1. MoPt2-type VPt₂ in Immm, No. 71, +2% biaxial strain in the (001) plane: mBEEF volume 14.3 Å³/atom [expt.: unstrained VPt2 (Immm): volume = 14.39 Å³/atom (diffraction)]
2. BaMg₄Ga₂Si (barium magnesium gallium silicide) in P4/mmm, No. 123: HSE12 mean density of states in a window of roughly ±0.2 eV centred on E_F 0.272 states/eV per atom
3. AlNb₂C₂ (aluminum niobium carbide) in Immm, No. 71: HSEsol+SOC mean density of states in a window of roughly ±0.2 eV centred on E_F 0.339 states/eV per atom
4. Zn6Se5S in P31m: PET-MAD-S 1.6 (machine-learned potential) directionally averaged lattice thermal conductivity κ_L at 300 K 14.44 W/m·K, in-plane (⊥ c) lattice thermal conductivity at 300 K 14.53 W/m·K, c-axis lattice thermal conductivity at 300 K 14.26 W/m·K, isotopically pure lattice thermal conductivity κ_pure at 300 K, averaged over x, y and z 15.10 W/m·K
5. Ti₄CP₂N in P3̄m1, No. 164: HSE06 hybrid DFT mean density of states in a window of roughly ±0.2 eV centred on E_F 0.341 states/eV per atom
6. nickel monoaluminide in Pmmn, No. 59: PBEsol+DMFT max. long-lived d moment (PM state) 0.058 μ_B, largest instantaneous d-shell moment m_inst 0.958 μ_B, quasi-particle mass in units of the bare band mass 1.224
7. HfTi3Mo2Pt2 in I4mm, +2.4% biaxial strain in the (110) plane: r2SCAN meta-GGA lattice strain perpendicular to the (110) planes -2.373 %
8. RbLiMg₃O₄ (rubidium lithium magnesium oxide) in Cm, No. 8: DFT (PBEsol) Θ_D (elastic) 526.2 K
9. HfZr3CN2 in Imm2: AM05 mean density of states in a window of roughly ±0.2 eV centred on E_F 0.603 states/eV per atom
10. sodium aluminium hydride in Cmcm, No. 63: DFT (PBEsol) bulk modulus B 15 GPa
11. TiGeO₄ in Cmmm, No. 65: DD-r²SCANH calculated smallest direct gap 3.199 eV
12. CoPdP (cobalt palladium phosphide) in P4/nmm, No. 129: DFT (PBEsol) c-axis resistivity–mean free path product 34.50 10⁻¹⁶ Ω m²
13. CSbO₃ in R3̄m, No. 166: r²SCAN+rVV10 calculated band gap E_g 2.07 eV
14. VSbO₅ in P4/nmm, No. 129: r2SCAN meta-GGA (remark: doubtful: it includes the strain energy of another functional's geometry) formation energy -1.76 eV per atom
15. YRhNiIn intermetallic in Imm2, No. 44: r2SCAN meta-GGA calculated band gap E_g 0.00 eV
16. Ca₂Au₃Ga intermetallic in Pmm2, No. 25: DFT (PBEsol) bulk modulus B 63 GPa
17. W₃VGeSi₇ in P4mm, No. 99: HSE06 hybrid DFT calculated band gap E_g 0.00 eV
18. SrPdH4 in Immm, +4.5% shear strain between [001] and [100]: HSE06 hybrid DFT calculated smallest direct gap 3.271 eV, strain energy E_s 0.643 meV/atom, shear stress τ 0.371 GPa
19. Li₂Cu₂TiS₄ (lithium copper titanium sulfide) in I4̄2m, No. 121: PET-MAD-S 1.6 (machine-learned potential) (remark: without LO-TO splitting) highest phonon wavenumber at q = 0 (without LO–TO splitting) 451 cm^-1
20. RaMgSbH in P3m1, No. 156: DFT (PBEsol) volume 26.0 Å³/atom
21. CuBSSe in Cc, No. 9: DFT (PBEsol) a-axis lattice constant 7.216 angstrom, cell parameter along the b axis 7.214 angstrom, unit-cell parameter c 5.817 angstrom, mass density 5.089 g/cm^3, nearest-neighbor distance averaged over all atoms 2.047 angstrom, angle between the a and c axes of the conventional cell 127.0 °
22. Ti4NiCu in P4/mmm: DFT (PBEsol) C33 172.2 GPa, C44 89.01 GPa, Drude plasma energy ħω_p averaged over directions 3.631 eV, bare in-plane plasma frequency ω_p,ab 3.999 eV, ħω_p,c 2.752 eV, direction-averaged ρλ 14.21 10⁻¹⁶ Ω m²
23. Zr3SnO8 in Immm: DFT (PBEsol) volume 12.6 Å³/atom
24. In₂Al₂P₃As in R3m, No. 160, +3% biaxial strain in the (0001) plane: optB86b-vdW strain energy E_s 18.37 meV/atom, mean in-plane stress σ_∥ (positive = tensile) 3.953 GPa